Compound; Space group; System; Theory; Remark; Result; experiment
W2TiS2Se4; P3m1; -3.6% strain along [11-20], no Poisson relaxation; rev-vdW-DF2; -; "density of states N(E) averaged over approximately EF ± 0.2 eV 0.247 states/eV per atom; E_strain 15.85 meV/atom; σ_uniaxial (tensile > 0) -7.089 GPa"; -
GeSe3; P2_1/m; under biaxial strain of +0.8% in the (001) plane; HSE; -; theoretical min. direct gap 0.552 eV; -
Fe3TlCd2; P4/mmm; -; GGA-PBEsol; -; "elastic stiffness c11 183.8 GPa; elastic stiffness c12 45.94 GPa; elastic stiffness c13 96.49 GPa; elastic stiffness c33 127.1 GPa; elastic stiffness c44 58.22 GPa; Poisson's ratio (Hill) 0.344"; -
Mg4Cd4Te3SSe4; P1; -; PET-OMat-S (machine-learned potential); -; mean atomic volume 25 A^3/atom; -
Sb2Se2Te; R3m; +1.2% [11-20]/[0001] shear strain; r2SCAN+D3(BJ); -; "E_strain 0.249 meV/atom; σ_shear 0.231 GPa"; -
Co2Al; P6_3/mmc; -; vdW-DF-cx; doubtful: it includes the strain energy of another functional's geometry; E_f -0.2 eV/atom; -
Cs3SO4F; P-43m; -; HSE; -; theoretical electronic band gap 6.2 eV; -
CoPt2Cu3; Pmmm; +1.5% biaxial strain parallel to (001), zero out-of-plane strain; HSE; -; "density of states N(E) averaged over approximately EF ± 0.2 eV 0.272 states/eV per atom; spin polarisation near the Fermi level -13.85 %; largest atomic spin magnetic moment 2.431 Bohr magnetons"; -
ScTi2AlO6; R3; keeping the ScTi2VO6 lattice; MS0; -; "density of states N(E) averaged over approximately EF ± 0.2 eV 0.481 states/eV per atom; spin polarisation near the Fermi level 100 %; largest atomic spin magnetic moment 0.890 Bohr magnetons"; -
Mn2Fe3Pt5; P4/mmm; keeping the Mn2Fe3Ni5 lattice; r²SCAN; doubtful: it relaxed to a cell whose proportions differ from the given one's by over 8%; "transverse elastic wave velocity in the polycrystal 3.046 km s⁻¹; elastic-constant Debye temperature TD 449.6 K"; -
FePtSe4; P2_1/c; -; PET-OMat-S (machine-learned potential); -; K0 107 GPa; -
Ti2CrN; P6_3/mmc; -; r²SCAN; -; magnetization M 0.6 μB per atom; -
B2SbAs; P-4m2; -; MACE-MPA-0 (machine-learned potential); -; K0 144 GPa; -
Sn2S3; R-3; -; HSE; -; theoretical electronic band gap 1.1 eV; Sn2S3 (Pnma): band gap 1.1 eV (single crystal, XPS and inverse photoemission)
ScAgNiGa; P6_3mc; -; HSE; -; density of states N(E) averaged over approximately EF ± 0.2 eV 0.361 states/eV per atom; -
Ti2ReGa2; P4/mbm; -; r²SCAN; -; density of states N(E) averaged over approximately EF ± 0.2 eV 0.354 states/eV per atom; -
Mg6S5Se; C2/m; -; r²SCAN; -; "transverse elastic wave velocity in the polycrystal 4.339 km s⁻¹; elastic-constant Debye temperature TD 545.0 K"; -
Sb8S9; R-3m; -2.4% strain applied along the [1-100] axis; SevenNet-l3i5+D3(BJ) (machine-learned potential); -; "E_strain 1.696 meV/atom; σ_uniaxial (tensile > 0) -0.897 GPa"; -
CoNi2O4; Fd-3m; keeping the CoFe2O4 lattice; r²SCAN; -; theoretical electronic band gap 0.0 eV; -
NaScBi2O6; R3; -; r²SCAN; -; E_f -1.9 eV/atom; -
Mg2CdPbSeTe3; Pm; -; MACE-MPA-0 (machine-learned potential); -; mean atomic volume 36 A^3/atom; -
Ba2Ca2AsBiS; I4mm; -; rSCAN; doubtful: it includes the strain energy of another functional's geometry; E_f -1.5 eV/atom; -
LaRuGe3; I4mm; on the lattice of LaFeGe3; optB88-vdW; -; density of states N(E) averaged over approximately EF ± 0.2 eV 0.384 states/eV per atom; -
WRhNiAg; P4mm; -; HSE; -; "density of states N(E) averaged over approximately EF ± 0.2 eV 0.765 states/eV per atom; average electron speed at the Fermi level 4.132 10⁵ m/s"; -
Ca2CrO3Br; P4/nmm; -; r2SCAN+D3(BJ); not the ground state; E_f -2.8 eV/atom; -
Ac2HfN2Se2; I4/mmm; -; SevenNet-0 (machine-learned potential); -; lowest zone-centre optic mode frequency (negative when imaginary) 54.78 1/cm; -
scandium polonide; P6_3/mmc; -; PET-MAD-S 1.6 (machine-learned potential); -; E_f -0.8 eV/atom; -
Ni7AlGe2; I4/mmm; -0.75% biaxial strain in the (001) plane; r²SCAN; -; "density of states N(E) averaged over approximately EF ± 0.2 eV 0.480 states/eV per atom; E_strain 0.840 meV/atom; mean in-plane stress σ∥ (positive = tensile) -1.197 GPa"; -
ilmenite-type zinc metagermanate; -; under biaxial strain of -2.25% in the (11-20) plane; r²SCAN; -; "length of lattice vector c 13.55 Å; crystal density 6.415 g/cc; average distance from each atom to its closest neighbor 1.882 Å; shortest O–neighbor distance in the first coordination shell 1.849 Å; first-shell O bond distance (max.) 1.996 Å; ε⊥ (normal to the (11-20) plane) 1.692 %"; ZnGeO3 (ilmenite type, high-pressure phase, R-3): a = 4.957, c = 13.86 Å
BaAl2ZrO6; R32; -; B3PW91; -; theoretical electronic band gap 4.9 eV; -
C8H6N2O2S4; P-1; external pressure of 1.5 GPa; HSE06+D3; -; "unit-cell edge length a 4.638 Å; unit-cell edge length b 5.387 Å; length of lattice vector c 10.31 Å; crystal density 1.905 g/cc; average distance from each atom to its closest neighbor 1.291 Å; shortest N–neighbor distance in the first coordination shell 1.362 Å"; C8H6N2O2S4 (P-1): a = 4.733, b = 5.627, c = 10.879 Å (single crystal, 298 K, single-crystal X-ray diffraction, on the paper's own axes)
SnBiTe3; R-3; -; HSE06+D3; -; mean atomic volume 36 A^3/atom; -